DFT results

Calculations on Sc3Zr2N4 (space group R-3m) with SevenNet-l3i5 (machine-learned potential) yield a C44 of 56.80 GPa, a Poisson's ratio from the Hill-averaged bulk and shear moduli of 0.293, a speed of sound (longitudinal, polycrystalline) of 7.084 km s⁻¹, a polycrystalline transverse sound velocity of 3.835 km s⁻¹ and an elastic Debye temperature θ_D of 535.6 K.

With MACE-MPA-0 (machine-learned potential), we obtain for Li8O2BrCl3 (space group Amm2) a highest Γ-point phonon frequency of the simulation cell of 599.2 cm^-1 and a ΔH_mix relative to Li4OBr2 (I4/mmm) and Li4OCl2 (I4/mmm) of 2.316 meV/atom.

With r2SCAN+rVV10, we obtain for a sheet of CoC4N2H8O4 (space group C2/m) (2 layers) a net magnetization of 0.2 μ_B/atom.

Calculations on Hf8InGaAl2N4 (space group Imm2) with GAM (remark: doubtful: it includes the strain energy of another functional's geometry) yield a heat of formation of -0.7 eV per atom.

Calculations on the (100) surface of AgCu9 (space group C2/m) (12.1 Å film) with DFT-HSE06 yield an E_vac − E_F of 4.1 eV.

With DFT-PBEsol, we obtain for SnSi3C2Ge2 (space group P3m1) an a-axis lattice constant of 3.594 Å and a c-axis lattice parameter of 12.05 Å.

With DFT-r2SCAN, we obtain for a La_Ba center in Ba2Nb5O9 (space group P4/mmm) (1/4 substitution) an average DOS within approximately ±0.4 eV of the Fermi level of 0.233 states/eV per atom.

Calculations on Ag3Al (space group P-6m2) with BLYP yield an average DOS within approximately ±0.2 eV of the Fermi level of 0.199 states/eV per atom.

With DFT-HSE06, we obtain for the (010) surface plane of AuAl (space group Pnma) (thickness t = 7.0 Å) (remark: doubtful: it includes the strain energy of another functional's geometry) a surface energy per unit area of 1.2 J m⁻².

With DFT-PBEsol, we obtain for Sc4IrCu2Zn (space group R-3m) an average DOS within approximately ±0.4 eV of the Fermi level of 0.693 states/eV per atom.

With DFT-PBEsol, we obtain for the (100) surface plane of Ba2Bi (space group I4/mmm) (thickness t = 5.2 Å) an E_vac − E_F of 2.0 eV.

Calculations on NbIr3 (space group Pm-3m) with DFT-HSE06 yield an average DOS within approximately ±0.4 eV of the Fermi level of 0.259 states/eV per atom.

Calculations on Na2CaPbCl6 (space group R3) with DFT-HSE06 yield an a-axis lattice constant of 7.123 Å and a c-axis lattice parameter of 19.13 Å.

Calculations on V3Te (space group Pm-3n) with DFT-r2SCAN yield an average DOS within approximately ±0.4 eV of the Fermi level of 0.611 states/eV per atom.

Calculations on a neutral V_As center (next to 3 Al and 1 Ga) in Ga2AlB2As5 (space group R3m) (30-atom simulation cell) with DFT-PBEsol yield a computed ε(lowest unoccupied) − ε(highest occupied) of 0.000 eV.

With r2SCAN+rVV10, we obtain for the (110) surface plane of CoCu2Al2 (space group I4mm) (thickness t = 4.2 Å) an E_vac − E_F of 4.7 eV.

With DFT-PBEsol, we obtain for Ir4CuGa3 (space group I4/mmm) a compression modulus of 253 GPa.

Experiment gives In0.5Ga0.5N (alloy, wurtzite, P63mc) a band gap of 1.75 eV (film, 295 K, optical absorption). Calculations on a Zn_In center (site 2 of 3) in ordered In0.5Ga0.5N (space group Amm2) (1/8 substitution) with DFT-HSE06 yield a computed widest gap in the density of states around E_F of 1.294 eV and a computed ε(lowest unoccupied) − ε(highest occupied) of 0.000 eV.

With r2SCAN+rVV10, we obtain for a Ge_Hg center in Cu2HgSnTe4 (space group I-42m) (1/4 substitution) (remark: doubtful) a substitution energy of 0.9 eV.

Calculations on a neutral Cu_Si center in Cu2PdSiTe4 (space group I-42m) (32-atom host supercell, chemical potentials taken from the elemental phases) with PET-OMat-S (machine-learned potential) yield a ΔE_f of 0.4 eV.

Calculations on a Fe_Ni center in NbNi2Al5 (space group C2/m) (1/8 substitution) with DFT-PBEsol (remark: doubtful) yield a substitution energy of 0.4 eV.

With rev-vdW-DF2, we obtain for a neutral V_S center in ordered SnS0.5Se1.5 (space group Pmn2_1) (24-atom simulation cell) a computed ε(lowest unoccupied) − ε(highest occupied) of 0.022 eV.

Calculations on SrCoAsO6 (space group P312) with r2SCAN+rVV10 yield a heat of formation of -1.7 eV per atom.

With PET-OMat-S (machine-learned potential), we obtain for RhNbSe2Te2 (space group Pm) (remark: doubtful: it includes the strain energy of another functional's geometry) a heat of formation of -0.5 eV per atom.